Simulation summary

We ran TASK on CS2 (P42/mnm) and found that its computed band gap is 3.96 eV.
When CsMnBr₃ (#194) (+2% biaxial strain in the (0001) plane, other dimensions held) is calculated with hybrid DFT (HSE06) (remark: not the ground state), the computed band gap is 3.62 eV.
We ran HSE06+D3 on 3R-MoSe₂ (#160) (-2% uniaxial strain along [0001]) and found that its computed band gap is 1.35 eV. Experimentally, MoSe2 (R3m) has an optical gap of 1.54 eV (nanostructure, 1 layer, photoluminescence).
We ran optB88-vdW+U on PbNi₂Br₆ (#162) and found that its computed band gap is 1.57 eV.
When MgY₃Rh₃Zn₂ (#38) is calculated with hybrid DFT (HSE06), the computed band gap is 0.00 eV.
We ran hybrid DFT (HSE06) on Cu₃AsSe₄ (#121) (+3.6% shear strain between [100] and [001]) and found that its computed band gap is 0.00 eV. Measurements on unstrained Cu3AsSe4 (I-42m) find a band gap of 0.88 eV (298 K).
We ran DD-r2SCANH on CdSnO₃ (#167) and found that its computed band gap is 3.09 eV. When CdSnO3 (perovskite) is measured, the band gap is 3.0 eV.
We ran DFT (LDA) on MgAg₂ZrSe₄ (#82) (+2.4% biaxial strain in the (001) plane) and found that its computed band gap is 1.55 eV.
We ran hybrid DFT (HSE06) on Cu3As2O8 (P-1) (-0.75% uniaxial strain along [100]) (remark: not the ground state) and found that its computed band gap is 3.32 eV.
We ran DFT (r2SCAN) on MnZn3Te2Se2 (Cmm2) (on the lattice of MnNi3Te2Se2) and found that its computed band gap is 0.61 eV.
When C8H8Br4 (P21/c) (+1.5% biaxial strain in the (001) plane) is calculated with HSE06+D3, the computed band gap is 4.58 eV.
When Mo₄WAl (#12) (+2% biaxial strain in the (001) plane, other dimensions held) is calculated with DFT (r2SCAN), the computed band gap is 0.00 eV.